We ran PBEsol on Rb2PdHg2Cl8 [C2/m, monoclinic] and found that its calculated maximum gap around the Fermi energy is 1.805 eV and its calculated energy gap between occupied and unoccupied states is 1.805 eV. We ran DD-PBE0 on an In-on-Zn substitution in ordered Mg0.5Zn0.5Sc2O4 [R3m, rhombohedral] (1 in 4) and found that its calculated maximum gap around the Fermi energy is 3.946 eV, its calculated energy gap between occupied and unoccupied states is 1.574 eV, its total spin moment ms of the cell is 1 Bohr magnetons and its largest atomic spin magnetic moment is 0.178 Bohr magnetons. We ran B3PW91 on an In-on-Ge substitution (6-fold site) in CaGe2O5 [Pbam, orthorhombic] (1 in 8) and found that its calculated maximum gap around the Fermi energy is 3.378 eV, its total spin moment ms of the cell is 1 Bohr magnetons and its largest atomic spin magnetic moment is 0.279 Bohr magnetons. When a neutral In vacancy (site 1 of 2) in In2Ga2S3Te [P3m1] (32-atom cell) is calculated with HSE06+D3(BJ), the calculated maximum gap around the Fermi energy is 1.014 eV, the calculated energy gap between occupied and unoccupied states is 0.000 eV and the largest atomic spin magnetic moment is 0.091 Bohr magnetons. We ran HSE06 on Cs2NaInBr6 [Fm-3m] and found that its calculated maximum gap around the Fermi energy is 3.070 eV and its calculated energy gap between occupied and unoccupied states is 3.070 eV. We ran HSE06 on ordered In0.75Ga0.25N [R-3m, rhombohedral] and found that its calculated maximum gap around the Fermi energy is 1.336 eV and its calculated energy gap between occupied and unoccupied states is 1.336 eV. When a Ge-on-Bi substitution in Bi6MoO12 [R-3, rhombohedral] (1 in 18) is calculated with HSE06, the calculated maximum gap around the Fermi energy is 1.920 eV, the calculated energy gap between occupied and unoccupied states is 1.920 eV, the total spin moment ms of the cell is 1 Bohr magnetons and the largest atomic spin magnetic moment is 0.508 Bohr magnetons. When neutral Li in an interstitial position in TiPtS2Se2 [Pm, monoclinic] (24-atom cell) is calculated with HSE06, the calculated maximum gap around the Fermi energy is 0.946 eV and the calculated energy gap between occupied and unoccupied states is 0.000 eV. When an As-on-Se substitution in Sr2Cu2ZnO2Se2 [I4/mmm, tetragonal] (25% As) is calculated with HSE06, the calculated maximum gap around the Fermi energy is 1.629 eV and the calculated energy gap between occupied and unoccupied states is 0.000 eV. When undoped Sr2Cu2ZnO2Se2 (I4/mmm) is measured, the band gap is 2.16 eV (powder, diffuse reflectance). We ran BEEF-vdW on LaMnF5 [C2/c, monoclinic] (remark: not the ground state) and found that its calculated maximum gap around the Fermi energy is 2.187 eV and its calculated energy gap between occupied and unoccupied states is 2.187 eV. We ran DD-r²SCANH on a Se-on-O substitution (site 2 of 4) in titanium dioxide(B) (1 in 24) and found that its calculated maximum gap around the Fermi energy is 2.597 eV and its calculated energy gap between occupied and unoccupied states is 2.597 eV. Experimentally, TiO2 (TiO2 (B), C2/m) has a band gap of 3.0 eV (n-type). We ran DD-RSH-CAM on a Ca-on-Ba substitution in BaGd2PdO5 [P4/mbm, tetragonal] (1 in 4) and found that its calculated maximum gap around the Fermi energy is 5.189 eV, its calculated energy gap between occupied and unoccupied states is 5.189 eV, its total spin moment ms of the cell is 56 Bohr magnetons and its largest atomic spin magnetic moment is 6.975 Bohr magnetons. When a Ga-on-Zn substitution in zinc silicon nitride [I-42d, tetragonal] (1 in 10) is calculated with r2SCAN, the calculated maximum gap around the Fermi energy is 3.564 eV and the calculated energy gap between occupied and unoccupied states is 0.000 eV. We ran HSE06 on a neutral Sb-on-Lu antisite in LuSb2O4Cl [P4/mmm, tetragonal] (32-atom cell) and found that its calculated maximum gap around the Fermi energy is 1.781 eV and its calculated energy gap between occupied and unoccupied states is 1.781 eV. We ran r²SCAN+rVV10 on Sr2AlGeP [P21/m, monoclinic] and found that its calculated maximum gap around the Fermi energy is 0.409 eV and its calculated energy gap between occupied and unoccupied states is 0.409 eV. We ran PBE0 on BaCoTaO5 [C2/c, monoclinic] and found that its calculated maximum gap around the Fermi energy is 3.164 eV, its calculated energy gap between occupied and unoccupied states is 3.164 eV and its largest atomic spin magnetic moment is 3.040 Bohr magnetons. We ran HSE06 on a neutral vacant Ga site (site 1 of 3) in ordered Ga0.75Al0.25As0.5Sb0.5 [P1, triclinic] (32-atom cell) and found that its calculated maximum gap around the Fermi energy is 0.522 eV and its calculated energy gap between occupied and unoccupied states is 0.000 eV. When a Br-on-N substitution in copper(I) tetracyanoborate [P-43m, cubic] (1 in 16) is calculated with DD-r²SCANH, the calculated maximum gap around the Fermi energy is 4.082 eV and the calculated energy gap between occupied and unoccupied states is 4.082 eV. We ran HSE06 on a Cd-on-Hg substitution (site 1 of 2) in CuHg2AlSe4 [I-4, tetragonal] (1 in 8) and found that its calculated maximum gap around the Fermi energy is 0.941 eV and its calculated energy gap between occupied and unoccupied states is 0.941 eV. We ran DD-r²SCANH on a Hg-on-Zn substitution (site 3 of 3) in CaZn7O8 [P3m1, trigonal] (7.14% Hg) and found that its calculated maximum gap around the Fermi energy is 2.812 eV and its calculated energy gap between occupied and unoccupied states is 2.812 eV. When an Al-on-In substitution (next to 2 As, 1 P and 1 Sb) in ordered InP0.125As0.75Sb0.125 [Fmm2, orthorhombic] (1 in 16) is calculated with HSE06, the calculated maximum gap around the Fermi energy is 0.502 eV and the calculated energy gap between occupied and unoccupied states is 0.502 eV. We ran PBEsol on a C-on-Se substitution in chalcopyrite copper aluminum diselenide [I-42d, tetragonal] (12.5% C) and found that its calculated maximum gap around the Fermi energy is 1.115 eV and its calculated energy gap between occupied and unoccupied states is 0.000 eV. In experiments on undoped CuAlSe2 (I-42d), the band gap is 2.7 eV. When NaBaIrH6 [F-43m, cubic] is calculated with HSE06, the calculated maximum gap around the Fermi energy is 4.500 eV and the calculated energy gap between occupied and unoccupied states is 4.500 eV. When I substituting for S (site 2 of 4) in In7GaSe4S4 [P3m1] (1 in 12) is calculated with r²SCAN+rVV10, the calculated maximum gap around the Fermi energy is 0.909 eV and the calculated energy gap between occupied and unoccupied states is 0.000 eV. When a neutral vacant S site in BaVS2O8 [R-3, rhombohedral] (36-atom cell) is calculated with PBEsol, the calculated maximum gap around the Fermi energy is 1.291 eV and the calculated energy gap between occupied and unoccupied states is 1.291 eV. When a neutral Pd-on-Br antisite in Rb2PdBr4Cl2 [I4/mmm] (36-atom cell) is calculated with HSE06, the calculated maximum gap around the Fermi energy is 0.536 eV and the calculated energy gap between occupied and unoccupied states is 0.000 eV. We ran PBEsol on a Cr-on-Ca substitution in powellite (calcium molybdate) (1 in 4) (remark: doubtful) and found that its calculated maximum gap around the Fermi energy is 1.616 eV. In the lab, undoped CaMoO4 (tetragonal scheelite, I41/a) shows a band gap of 4.5 eV (single crystal, optical absorption). We ran HSE12 on a neutral Cu vacancy in a sheet of CuGeO3 (30-atom cell) (remark: not the ground state; doubtful) and found that its calculated maximum gap around the Fermi energy is 2.350 eV. We ran HSE06 on Rh substituting for Si in Si2N2O [Cmc21] (1 in 12) and found that its calculated maximum gap around the Fermi energy is 2.665 eV, its calculated energy gap between occupied and unoccupied states is 2.238 eV, its total spin moment ms of the cell is 1 Bohr magnetons and its largest atomic spin magnetic moment is 0.575 Bohr magnetons. We ran HSE06 on a neutral vacant Cs site in Cs2TaOCl5 [I4mm, tetragonal] (36-atom cell) and found that its calculated maximum gap around the Fermi energy is 3.857 eV, its total spin moment ms of the cell is 1 Bohr magnetons and its largest atomic spin magnetic moment is 0.197 Bohr magnetons. We ran vdW-DF-C09 on Mo2S3Te [Pmm2] and found that its calculated maximum gap around the Fermi energy is 0.450 eV and its calculated energy gap between occupied and unoccupied states is 0.450 eV. When β-indium monoselenide is calculated with r²SCANh, the calculated maximum gap around the Fermi energy is 1.377 eV and the calculated energy gap between occupied and unoccupied states is 1.377 eV. When it is measured, the band gap is 1.27 eV (300 K, optical absorption).